SevenNet-l3i5 (machine-learned potential) run on La2Ru3Ni in R-3m finished: ΔE_f = -0.2 eV per atom
r2SCAN run on Sr3NBi in P63/mmc finished: ΔE_f = -1.1 eV per atom
PBEsol run on ZrTiSi in P4/nmm finished: ΔE_f = -0.8 eV per atom
SevenNet-0 (machine-learned potential) run on ScIrO4 in P21/c finished: ΔE_f = -1.9 eV per atom
r2SCAN run on Li5Cu in Amm2 finished: ΔE_f = 0.1 eV per atom
HSE06 run on Ti3Co2Cu3 in P-62m (remark: doubtful: it includes the strain energy of another functional's geometry) finished: ΔE_f = -0.1 eV per atom
r2SCAN+D3(BJ) run on In4AsSb3 in I-42m (remark: doubtful: it includes the strain energy of another functional's geometry) finished: ΔE_f = -0.2 eV per atom
r2SCAN run on Cu2SnS2Se in Cmc21 finished: ΔE_f = -0.4 eV per atom
HSE06 run on BaAl2Ga2O7 in P63/m finished: ΔE_f = -2.6 eV per atom
PET-OMAD-S (machine-learned potential) run on InAlPAs in Cm finished: ΔE_f = -0.3 eV per atom
HSE06 run on Ca3MgCuSe5 in Imm2 (remark: doubtful: it includes the strain energy of another functional's geometry) finished: ΔE_f = -1.5 eV per atom
r2SCAN+D3(BJ) run on Mg8Ga in I4/mmm finished: ΔE_f = 0.0 eV per atom
r2SCAN+D3(BJ) run on VTaO4 in P21/c (remark: doubtful: it includes the strain energy of another functional's geometry) finished: ΔE_f = -2.9 eV per atom
SOGGA run on Rh4Cu2Ag3 in Immm (remark: doubtful: it includes the strain energy of another functional's geometry) finished: ΔE_f = 0.3 eV per atom
OFR2 run on Hf9TaNb2O3 in P-3m1 (remark: doubtful: it includes the strain energy of another functional's geometry) finished: ΔE_f = -1.1 eV per atom
r2SCAN run on Ru3Pt2Ni in Cm finished: ΔE_f = 0.1 eV per atom
PBEsol run on monoclinic Ag2CO3 finished: ΔE_f = -0.8 eV per atom; vs experiment: formation enthalpy -505.8 kJ/mol (powder, 298 K, standard thermochemical value)
PBEsol run on K2NiO2 in I4/mmm finished: ΔE_f = -1.1 eV per atom
r2SCAN run on Ta3Pd in Cmmm finished: ΔE_f = -0.2 eV per atom
r2SCAN run on Zr5GaCdIn in Ima2 finished: ΔE_f = -0.3 eV per atom
SevenNet-l3i5 (machine-learned potential) run on NiCo3Ru in Cmcm finished: ΔE_f = 0.1 eV per atom
SevenNet-l3i5 (machine-learned potential) run on Mn2Ga5 in P4/mbm finished: ΔE_f = -0.1 eV per atom
PBEsol run on Cs3RbTeSSe4 in Cm finished: ΔE_f = -0.8 eV per atom
PBEsol run on PdNiF2 in R-3m finished: ΔE_f = -0.7 eV per atom